First-principles data

crystal & space group & system & functional & remark & result & lab value \\
\hline
In$_{3}$AgK$_{2}$Se$_{6}$ & C2/c & - & r2SCAN+D4 & - & volume 30 Å³ per atom & volume 29.69 Å³/atom (293 K, diffraction) \\
Co3Al2Si3O12 & Ia-3d & - & AM05 & in its own antiferromagnetic order & net moment 0.0 μB per atom & - \\
MgBa$_{3}$Sb$_{2}$O$_{9}$ & P6$_{3}$/mmc & - & r2SCAN, corrected for spin-orbit coupling & - & energy of formation -2.5 eV per atom & - \\
NaInO2 & R-3m & - & SCAN & - & energy of formation -1.9 eV per atom & - \\
clinopyroxene CrLiGe$_{2}$O$_{6}$ & P2$_{1}$/c & - & MS2 & - & spin moment of Cr 2.34 μB & ordered moment 2.33 μB (for Cr) \\
lutetium & P6$_{3}$/mmc & - & revPBE & - & longitudinal speed of sound 2.94 km/s; transverse speed of sound 1.76 km/s; Debye temperature 186 K & longitudinal speed of sound 2.765 km/s (293 K), transverse speed of sound 1.574 km/s (293 K), Debye temperature 184 K (hcp, from elastic constants) \\
zinc-blende CdSe & F-43m & - & HSE06+D3 & - & isotropic shear modulus 15.2 GPa; isotropic Young's modulus 42.0 GPa; isotropic Poisson's ratio 0.377; elastic constant C11 68.1 GPa; elastic constant C12 51.5 GPa; elastic constant C13 51.5 GPa & CdSe (F-43m): Young's modulus 53 GPa (film, on GaSb (211)B substrate, nanoindentation); CdSe (P63mc): shear modulus 15.3 GPa, Poisson's ratio 0.37 \\
niningerite (magnesium sulphide) & - & - & SCAN & - & elastic constant C33 154 GPa; elastic constant C44 60.9 GPa; elastic constant C66 60.9 GPa & - \\
γ-titanium aluminide & - & - & optB86b-vdW & - & lattice constant a 2.806 Å; lattice constant c 4.061 Å & TiAl (tetragonal P4/mmm): a = 2.826, c = 4.074 Å (phase in multiphase Dy-doped Ti-Al alloy, XRD Rietveld refinement) \\
cadmium chromium selenide spinel & - & at the r2SCAN geometry & r2SCAN with independent particles and HSE06's gap & - & electronic permittivity 8.84 & electronic permittivity 11.3 (spinel, 80 K) \\
rock-salt EuS & Fm-3m & - & HSE06+D3 & - & isotropic shear modulus 40.6 GPa; isotropic Young's modulus 98.1 GPa; isotropic Poisson's ratio 0.209; elastic constant C11 148 GPa; elastic constant C12 10.1 GPa; elastic constant C13 10.1 GPa & C11 130 GPa (ultrasonic velocity), C12 11 GPa (ultrasonic velocity) \\
scheelite-type barium tungstate & I4$_{1}$/a & - & r2SCAN+D3 & - & lattice constant a 5.623 Å; lattice constant c 12.616 Å & a = 5.614, c = 12.715 Å (tetragonal) \\